[r2SCAN] Rh4Fe (#87) (remark: not the ground state; without LO-TO splitting): highest Γ-point phonon frequency = 232 1/cm
[r2SCAN] TiCu2Ni2 (I4/mmm): density = 8.055 g cm⁻³, mean NN distance = 2.478 Å, a = 3.076 Å, cell parameter along the c axis = 12.74 Å, average Ni-site bond length (14 nearest neighbors) = 2.664 Å
[mBEEF] Cs2PdS2 (#71): computed band-gap energy = 1.58 eV
[HSE06] VW (#65): average volume per atom = 14.5 A^3/atom
[EAM (force field)] Ta3Cu2 (I4/mmm): average volume per atom = 15.8 A^3/atom
[PBEsol] Fe6In5Pb (Immm): E_form = 0.11 eV atom⁻¹
[LDA] HfRhAu2 (#123): E_form = -0.51 eV atom⁻¹
[TASK] Zr2N2O (#139) (remark: doubtful): electron effective mass = 0.38 mₑ
[PBEsol] CdGa4Bi4Te (#160), +3% equibiaxial strain in (11-20): E_strain = 12.66 meV atom⁻¹, mean in-plane stress σ_∥ (positive = tensile) = 1.996 GPa
[HSE06] Mg3CdZr4Zn4 (I4mm): computed band-gap energy = 0.00 eV
[PBEsol] chalcopyrite CuAlSe2, +1% equibiaxial strain in (100) (remark: doubtful): static relative permittivity = 10.3; vs experimental value: unstrained CuAlSe2 (I-42d): static permittivity = 8.28 (in the basal plane, polarised infrared reflectivity)
[r²SCAN+rVV10] YSi2 (P6/mmm), +2.4% uniaxial strain along [1-100]: density of states within about 0.2 eV of the Fermi energy = 0.503 states/eV per atom, Fermi velocity averaged over the Fermi surface = 7.400 10⁵ m/s, σ (uniaxial, tension positive) = -2.010 GPa
[TPSS] ordered Ta0.5Nb0.5Zn (#123) (remark: doubtful): Fermi velocity averaged over the Fermi surface = 5.691 10⁵ m/s
[HISS] inverse Heusler Mn2RuSn (F-43m), -0.5% biaxial strain in the (111) plane: computed band-gap energy = 0.00 eV
[r2SCAN] RbNaAuAs (Ama2) (remark: without LO-TO splitting): highest Γ-point phonon frequency = 215 1/cm
[HSE06] Mg2V3O8 (#186) (remark: doubtful: the cells may differ in a second way, such as a distortion that only some of them made, so their differences needn't come from the stated change): average volume per atom = 10.5 A^3/atom
[HISS] Y5Zn (P4/mmm): computed band-gap energy = 0.00 eV
[optB86b-vdW] WCuPtNi (#119): density of states within about 0.2 eV of the Fermi energy = 0.809 states/eV per atom, Fermi velocity averaged over the Fermi surface = 2.681 10⁵ m/s
[PET-OMAD-S (machine-learned potential)] TaMo2 (#63): average volume per atom = 16.0 A^3/atom
[PBEsol] AgIn2PSe2 (I-4m2), -0.5% biaxial strain in the (001) plane: lowest zone-center optical phonon frequency (negative if imaginary) = 30.59 1/cm
[r2SCAN] TiPtNi2 (#123): E_form = -0.67 eV atom⁻¹
[PBEsol] ordered HgS0.2Se0.2Te0.6 (#160), +1% uniaxial deformation along [0001] (remark: without LO-TO splitting): highest Γ-point phonon frequency = 239 1/cm
[optB86b-vdW] Sn3O4 (#14), +3.6% equibiaxial strain in (100): average volume per atom = 17.3 A^3/atom
[MACE-MPA-0 (machine-learned potential)] TiNb4 (#166): E_form = 0.01 eV atom⁻¹